[r2SCAN] BeAl2SiN4 in I-4: bulk elastic modulus = 222 GPa
[r2SCAN+rVV10] rhombohedral K3Au3Sb2 in #166: bulk elastic modulus = 25 GPa
[r2SCAN] orthorhombic Zr3ZnS in #63: bulk elastic modulus = 121 GPa
[r2SCAN] PrFe4B4 in P42/n: bulk elastic modulus = 156 GPa
[r2SCAN+U] BaMnF4 in Cmc21: bulk elastic modulus = 58 GPa
[r2SCAN] TaGe2 in P6222: bulk elastic modulus = 164 GPa
[r2SCAN+rVV10] cubic TaRuSb in #216: bulk elastic modulus = 197 GPa
[r2SCAN] tetragonal Ba4Nb3O10 in #139: bulk elastic modulus = 149 GPa
[r2SCAN+rVV10] bismuthinite (bismuth sulfide): bulk elastic modulus = 36 GPa [expt.: bulk modulus 36.6 GPa (pressure-volume equation of state)]
[r2SCAN] monoclinic Y2MgZrO6 in #14: bulk elastic modulus = 157 GPa
[r2SCAN] tetragonal Ba2MgF6 in #139: bulk elastic modulus = 68 GPa
[r2SCAN] Sc2TeS2 in Immm: bulk elastic modulus = 55 GPa
[r2SCAN] Mn7GaN2 in P4/mmm: bulk elastic modulus = 121 GPa
[r2SCAN] tetragonal Nb5As4 in #87: bulk elastic modulus = 117 GPa
[r2SCAN] tetragonal MnFe3Al4 in #139: bulk elastic modulus = 117 GPa
[r2SCAN] hexagonal BaCo2Al9 in #191: bulk elastic modulus = 90 GPa
[r2SCAN] orthorhombic Zr3AlO in #63: bulk elastic modulus = 146 GPa
[r2SCAN] orthorhombic Mg2AlSbN4 in #31: bulk elastic modulus = 147 GPa
[r2SCAN] tetragonal yttrium oxytelluride in #139: bulk elastic modulus = 86 GPa
[r2SCAN+U] LaNiO2(O2) in P-1: bulk elastic modulus = 111 GPa
[r2SCAN] orthorhombic Sc2Pt5Al in #55: bulk elastic modulus = 194 GPa
[r2SCAN+rVV10] orthorhombic RbCu2I3 in #63: bulk elastic modulus = 18 GPa
[r2SCAN] VPt3 in Pm-3m: bulk elastic modulus = 251 GPa
[r2SCAN+U] orthorhombic Sr3Fe2O5 in #71: bulk elastic modulus = 108 GPa
[r2SCAN] orthorhombic strontium zirconate in #62: bulk elastic modulus = 160 GPa [expt.: bulk modulus 157 GPa (powder, quoted from McKnight et al. and Knight and Bull)]
[r2SCAN] Ca7Ge3N2 in I4/mmm: bulk elastic modulus = 51 GPa
[r2SCAN+rVV10] orthorhombic Ni5Si in #65: bulk elastic modulus = 235 GPa
[r2SCAN] orthorhombic PdPt2Zn8 in #71: bulk elastic modulus = 131 GPa
[r2SCAN+U+rVV10] orthorhombic copper(II) chromate in #63: bulk elastic modulus = 87 GPa
[r2SCAN] tetragonal Hf4Os5Al in #123: bulk elastic modulus = 240 GPa
[r2SCAN] orthorhombic SmFe2Al in #51: bulk elastic modulus = 86 GPa
[r2SCAN] monoclinic Li2GeN2 in #14: bulk elastic modulus = 89 GPa